Calculated properties

Compound; Method; Calculated E_gap [eV]; experiment
alpha-SbO₂; r2SCAN+rVV10; 2.66; band gap = 3.26 eV (powder, UV-vis absorption at room temperature)